Calculated properties

BeCdHgS3 in P3m1, neutral S-on-Hg antisite, 24-atom cell, from the pure elements by DFT-r2SCAN -> energy of formation 2.58 eV
barium strontium cadmium arsenide (BaSrCdAs₂) in Cmc2₁, sulfur on the arsenic site (6-fold site), site fraction 1/12 by SG4 -> calculated maximum bandgap in the neighbourhood of the Fermi energy 0.559 eV, calculated gap between the highest occupied and lowest unoccupied levels 0.000 eV
ZrCuAl in P-62m, (10-10) surface, 22.7 Å film by DFT-r2SCAN -> average DOS within approximately ±0.2 eV of the Fermi level 0.581 states/eV per atom
Hf-Nb-In compound HfNb₃In₂ in P1 by MACE-MPA-0 (machine-learned potential) -> atomic volume 19.9 A^3/atom
Sr-Au-Ag compound Sr₂Au₃Ag in Cm, neutral silver monovacancy, 24-atom supercell, referenced to the pure elements by DFT-PBEsol -> energy of formation 0.64 eV
strontium palladium copper germanide (SrPdCuGe₂) in I4̄m2 by DFT (LDA) -> average DOS within approximately ±0.2 eV of the Fermi level 0.483 states/eV per atom
lanthanum cobalt manganite in P2₁/c, (010) surface, t_film = 8.1 Å by DFT-PBEsol -> magnetic moment 0.49 Bohr magnetons per atom
Ti-Ta-W compound Ti₃TaW₄ in Cmm2 by EAM (force field) (remark: without LO-TO splitting) -> highest optical phonon frequency at Γ 275 cm-1
calcium iron manganese carbide (Ca₄FeMn₂C₅) in C2/m by PET-OMat-S (machine-learned potential) -> Debye temperature from elastic constants 413.0 K
V-W compound V₃W in Fm3̄m, (110) surface, t_film = 8.5 Å by DFT-r2SCAN -> calculated VBM–CBM gap 0.00 eV
Ti-In compound Ti₅In in P6̄2m, (101̄0) surface, t_film = 4.4 Å by DFT-HSE06 -> vacuum work function 3.33 eV
Bi4Sb2Se4Te5 in P1 by HSE06+D3(BJ) -> calculated maximum bandgap in the neighbourhood of the Fermi energy 0.492 eV, calculated gap between the highest occupied and lowest unoccupied levels 0.492 eV
copper niobium oxide (Cu₂Nb₈O₂₁) in C2/m by r2SCAN+D3(BJ) -> E_form -2.66 eV atom⁻¹
Pb₃S₂Se in P2₁/m, (010) surface, t_film = 12.0 Å by DFT-HSE06 -> specific surface energy 0.10 J/m²
strontium trisulfide in P4̄2₁m, (100) surface, t_film = 16.6 Å by r2SCAN+D4 -> electron affinity χ 3.75 eV
strontium cobalt tantalum oxide (Sr₂CoTaO₆) in Fm3̄m, rubidium on the strontium site, site fraction 1/8 by DFT-r2SCAN (remark: doubtful: the cells may be in different spin or electronic states, so their differences needn't come from the stated change) -> a-axis lattice constant 7.915 Å, average distance from the dopant site to its 12 nearest neighbors 2.879 Å, change in cell volume per atom 5.881 %
MgMn2Cl6 in C2/m, sheet, 2 layers by r2SCAN+rVV10 (remark: not the ground state) -> magnetic moment 1.11 Bohr magnetons per atom
Sr-Ag-In compound Sr₂Ag₃In₆ in P31m, neutral hydrogen in an interstitial position, 33-atom supercell, referenced to the pure elements by r2SCAN+D3(BJ) (remark: doubtful: it includes the strain energy of another functional's geometry) -> energy of formation 0.30 eV
iridium platinum silicide (IrPtSi₄) in Fddd, antimony on the silicon site, site fraction 1/16 by DFT-r2SCAN -> ΔE_sub 1.40 eV
iron cobalt silicide (FeCoSi) in Pnma by DFT-HSE06 -> atomic volume 11.5 A^3/atom
scandium zirconium nitride (ScZr₄N₅) in I4/m, (110) surface, t_film = 10.1 Å by r2SCAN+SOC (remark: doubtful: it includes the strain energy of another functional's geometry) -> specific surface energy 2.39 J/m²
aluminum silicide (Al₁₂Si) in Im3̄, (001) surface, t_film = 7.6 Å by DFT (LDA) (remark: doubtful) -> average DOS within approximately ±0.2 eV of the Fermi level 0.424 states/eV per atom
lakargiite (calcium zirconate) by DFT-HSE06 -> 50th-percentile optical transition energy 10.04 eV
cesium potassium nickel fluoride (Cs₂KNiF₆) in Fm3̄m, (110) surface, t_film = 12.5 Å by DFT-r2SCAN -> vacuum work function 5.49 eV
barium lanthanum ruthenium oxide (BaLa₂RuO₆) in R3̄, neutral barium-on-lanthanum antisite defect, 40-atom supercell by DFT-HSE06 -> calculated gap between the highest occupied and lowest unoccupied levels 1.441 eV, M_tot per cell 9 Bohr magnetons, max. atomic spin moment ms 1.900 Bohr magnetons
HgCr2Se4 in Fd-3m by DFT-PBEsol -> average DOS within approximately ±0.4 eV of the Fermi level 0.221 states/eV per atom, spin polarization near EF 72.38 %, max. atomic spin moment ms 2.911 Bohr magnetons [lab value: ordered moment 3 μB (for Cr, 2 K, saturation magnetization per Cr ion)]
ScPd7Ga2 in I4/mmm, (100) surface, 6.0 Å film by DFT-r2SCAN -> nearest-neighbor distance averaged over all atoms 2.550 Å, geometric slab thickness excluding atomic radii 4.136 Å, smallest interatomic separation 2.478 Å
Cs₂ZnP₂Se₆ in P1̄, arsenic on the selenium site (site 1 of 6), site fraction 1/24 by RS-DDH (remark: doubtful) -> calculated maximum bandgap in the neighbourhood of the Fermi energy 1.317 eV, calculated gap between the highest occupied and lowest unoccupied levels 1.317 eV
barium thallium niobium oxide (Ba₂TlNbO₆) in R3̄, rubidium on the barium site, site fraction 1/8 by DFT-r2SCAN -> a-axis lattice constant 5.967 Å, unit cell dimension c 14.57 Å, average distance from the dopant site to its 12 nearest neighbors 3.058 Å, change in cell volume per atom 0.086 %
Sc2PTe2 in R-3m, sheet, 3 layers by r2SCAN-L -> vacuum work function 5.58 eV
Mo2N3 in Cm by DFT-PBEsol -> E_form -0.55 eV atom⁻¹
zirconium platinum silicide (Zr₃Pt₄Si₄) in Immm by SCAN+rVV10 -> E_form -1.23 eV atom⁻¹